formula; space group; case; functional; remark; work function [eV]; experimental value
Na2Zn(101); I4/mcm, #140; 4.5 Å film; PBE+D3(BJ); -; 2.80; -
ZrSeTe; P3m1; sheet, 3 layers; DFT-LDA; doubtful; 5.13; -
silicon carbide(10-10); P63/mmc, #194; 12.4 Å film; DFT (PBE); -; 5.91; SiC (phase not stated): work function = 3.5 eV (apparent (Richardson) work function, thermionic emission)
B27 titanium monosilicide(001); -; 10.0 Å film; DFT (PBE); -; 4.08; -
CoNiGeSi; Pmc21; (010) surface, 5.8 Å film; DFT (PBEsol); -; 4.38; -
B20-type rhodium germanide(001); -; 9.7 Å film; DFT (PBE); -; 4.47; -
Sb4Se3Te3; -; Bi-on-Te substitution (site 2 of 3) in a sheet, 16.7% Bi; PBE+D3; doubtful; 4.83; -
Ti2PdZn(110); P4mm, #99; 6.8 Å film; DFT (PBE); -; 4.37; -
rock-salt zirconium nitride(001); -; 11.5 Å film; DFT (PBEsol); -; 2.24; ZrN (Fm-3m): work function = 3.9 eV
Zn2C(001); P42/mnm, #136; 8.2 Å film; r2SCAN meta-GGA; -; 4.56; -
CoFe(010); Cmmm, #65; 4.0 Å film; DFT (PBEsol); -; 5.00; -
K2MoCl6; Fm-3m; (111) surface, 11.2 Å film; revPBE; -; 5.02; -
KMo3Te3(0001); P63/m, #176; 11.4 Å film; DFT-LDA; -; 4.62; -
AlGaP2; Pmmn; (001) surface, 7.2 Å film; DFT-LDA; -; 5.30; -
RhCo(11-20); R-3m, #166; 5.2 Å film; DFT (PBEsol); -; 4.63; -
Heusler MnNi2Sb(110); -; 4.2 Å film; DFT-LDA; -; 4.73; -
MnP-type tungsten phosphide(001); Pnma, #62; 9.3 Å film; r2SCAN meta-GGA; -; 4.88; -
CoCu(11-20); P-6m2, #187; 9.9 Å film; DFT (PBEsol); -; 4.50; -
Ti4CN3(110); P4/mmm, #123; 10.7 Å film; DFT (PBE); -; 3.15; -
alpha-NaHg(001); -; 5.3 Å film; r2SCAN meta-GGA; -; 2.73; -
TaNb3AsP3(010); Cm, #8; 8.4 Å film; DFT (PBE); -; 4.61; -
indium bismuthide(100); P4/nmm, #129; 14.9 Å film; DFT (PBE); -; 4.03; -
CaBi2; Cmcm; (001) surface, 9.1 Å film; AM05; -; 3.28; -
titanium(001); Fm-3m, #225; 8.2 Å film; DFT (PBE); -; 3.99; Ti (P63/mmc): work function = 4.1 eV (polycrystal, preferred literature value)
niobium diselenide; P63/mmc, #194; isolated sheet, 3 layers; rev-vdW-DF2; -; 5.78; NbSe2 (P63/mmc): work function = 5.9 eV
RuSeTe(100); Pmn21, #31; 7.9 Å film; DFT (PBE); -; 4.79; -
TiNbO4; P-421m; (100) surface, 7.0 Å film; DFT-LDA; -; 4.74; -
FeS; P4/nmm; sheet, 1 layer; DFT-LDA; -; 4.76; -
Zr2Ti2VN5(010); Immm, #71; 4.4 Å film; DFT (PBE); not the ground state; 2.70; -
L11 NiCu(11-20); -; 5.0 Å film; DFT (PBE); -; 4.41; -
Sb2Se2Te; -; Br-on-Te substitution in a sheet, under +1.5% of biaxial strain in its plane, 1 in 7; DFT (PBE); doubtful; 4.03; -
TiIrO4(100); Cmmm, #65; 9.5 Å film; DFT (PBE); -; 5.83; -